First-principles data

Formula & Symmetry & System & Method & Remark & Result & measured \\
\hline
Ni$_{2}$ScHo$_{2}$ (2$\bar{1}$$\bar{1}$6) & #148 & non-spin-polarized & r²SCAN & - & work function 3.32 eV & - \\
Al$_{16}$Zn$_{8}$MnW$_{6}$V (001) & #10 & - & RPBE & - & adsorption energy of H by RPBE -0.50 eV & - \\
VAl$_{2}$Zn$_{4}$Li$_{8}$SbS$_{16}$ (11$\bar{1}$) & #3 & - & r2SCAN+rVV10 & from the mean of two faces 0.6 eV apart & semilocal ionisation energy 6.12 eV; semilocal electron affinity 4.58 eV & - \\
Pt$_{2}$Tl$_{2}$O$_{7}$ pyrochlore (211) & - & - & r²SCAN & may be polar & surface energy 1.83 J/m² & - \\
lead hafnium oxide & #161 & - & r2SCAN+rVV10 & - & volume 14.0 Å³ per atom & PbHfO3 (Pbam): volume = 13.97 Å³/atom (diffraction) \\
lithium iridate & #15 & - & HSE06 & - & calculated band gap 1.70 eV & Li2IrO3 (C2/m): band gap = 0.34 eV (optical conductivity onset) \\
Al$_{9}$InMg$_{5}$Te$_{20}$ (1$\bar{1}$0) & #1 & - & r2SCAN+rVV10 & may be polar & surface energy 0.57 J/m² & - \\
Os$_{4}$AlGaPd$_{2}$As$_{4}$Te$_{6}$ (100) & #2 & slab: large & the study of adsorption in HSE06 (starting from r2SCAN+rVV10's structures) & - & adsorption energy of CO by HSE06 -0.38 eV & - \\
Ti$_{4}$ZrScZn$_{12}$O$_{7}$N$_{11}$ & #7 & - & HSE06 & - & formation energy -1.24 eV per atom & - \\
AlInCd$_{4}$Mg$_{12}$Tl$_{2}$Se$_{18}$ & #1 & - & r²SCAN & - & density 4.34 g/cm³; energy above competing phases 29 meV/atom; cohesive energy 3.27 eV/atom & - \\
Ga$_{18}$Zn$_{3}$TaTi$_{6}$ & #148 & - & r²SCAN & - & volume 15.2 Å³ per atom & - \\
Zn$_{8}$P$_{2}$SeS$_{3}$Br$_{2}$ & #81 & start: r²SCAN & GW (G₀W₀@r2SCAN) & - & calculated band gap 3.06 eV & - \\
Ge$_{3}$Se$_{4}$ & #12 & - & r2SCAN+rVV10 & - & formation energy -0.16 eV per atom & - \\
AlLaSi$_{2}$S$_{6}$ & #146 & - & r2SCAN+U ΔSCF, scaled to measurement & - & estimated energy of Ce³⁺'s lowest 4f-5d absorption 2.47 eV & - \\
Ba2MgMoO6 & Fm-3m & - & r²SCAN & - & density 6.14 g/cm³; energy above competing phases -38 meV/atom; cohesive energy 5.74 eV/atom & - \\
Bi$_{4}$Sr$_{9}$Ba$_{3}$I$_{6}$Br$_{6}$ (100) & #123 & - & r²SCAN & - & surface energy 0.26 J/m² & - \\